* Ag2 K1 P1 S4 (space group I-42m, No. 121): HSE06 hybrid DFT computed band gap 2.39 eV [measured: optical gap 2.92 eV (at an unstated temperature, from a Tauc plot)]
* Ca3 Mo1 O6 (space group R-3c, No. 167), element: Li: r2SCAN+U capacity on filling it with Li 42 mAh/g
* N6 Nb3 Ti2(0001) surface (space group P6₃/mcm, No. 193): r2SCAN meta-GGA work function 2.07 eV
* modified-fluorite RuO₂(111) surface: RPBE adsorption energy of H by RPBE -0.80 eV, adsorption energy of H less that of OOH by RPBE -4.59 eV
* Mg1 Nb2 O4 (space group Pbcn, No. 60): r2SCAN meta-GGA density 5.83 g/cm³, energy above competing phases -6 meV/atom, cohesive energy 6.45 eV/atom
* Ba2 Bi1 Ga1 O6 (space group Fm-3m, No. 225): r2SCAN meta-GGA density 7.75 g/cm³, energy above competing phases 5 meV/atom, cohesive energy 4.79 eV/atom
* As1 Fe3 (space group Cmcm, No. 63): r2SCAN meta-GGA largest atomic moment 2.88 μB, magnetisation 1.79 T, size of the spin polarisation at Fermi level 15 %, lead of parallel spins over the best other order 18 meV per magnetic atom
* ScTi5N4 (space group Fddd), (001) surface: DFT (PBEsol) surface energy 1.93 J/m²
* Ce1 Rb1 Se4 Sn1(102) surface (space group P4/nbm, No. 125): r2SCAN meta-GGA surface energy 0.16 J/m²
* Hf1 Ru2 Y1 (space group Fm-3m, No. 225): r2SCAN meta-GGA density 10.82 g/cm³, energy above competing phases 52 meV/atom, cohesive energy 6.32 eV/atom, states at Fermi level 0.40 per eV per atom
* Sc3WRu4 (space group P4/mmm), (101) surface: r2SCAN meta-GGA surface energy 2.63 J/m²
* K1 N1 O2 Zr2 (space group P-6m2, No. 187): r2SCAN meta-GGA bulk modulus 145 GPa
* K1 Mn1 S2(010) surface (space group C2/c, No. 15), slab: large: the study of adsorption in HSE06 (starting from r2SCAN's structures) adsorption energy of H by HSE06 -0.32 eV
* As9 Sb1 Ti3 W2 (space group C2/m, No. 12): r2SCAN meta-GGA density 8.10 g/cm³, energy above competing phases 69 meV/atom, cohesive energy 4.30 eV/atom, states at Fermi level 0.25 per eV per atom
* Cs2 Cu4 Re1 Sc1 Se4 Te4 (space group C2, No. 5): HSE06 hybrid DFT computed least direct gap 0.81 eV, computed band gap with spin-orbit coupling 0.75 eV
* I1 Mo2 Nb1 Te5 (space group Pmmn, No. 59): r2SCAN meta-GGA formation energy -0.38 eV per atom